Calculated properties

monoclinic ZrO2 in P21/c, at 12 GPa by DFT-PBEsol → lattice constant a 4.964 Å, lattice constant b 5.210 Å, lattice constant c 5.027 Å, density 6.344 g/cm³, mean distance to the nearest neighbour 2.041 Å, shortest distance from O to its first shell of neighbours 2.013 Å [measured: ZrO2 (P21/c): a = 5.148, b = 5.203, c = 5.316 Å (on the paper's own axes); ZrO2 (α, P21/c) at ambient pressure: density 5.68 g/cm³]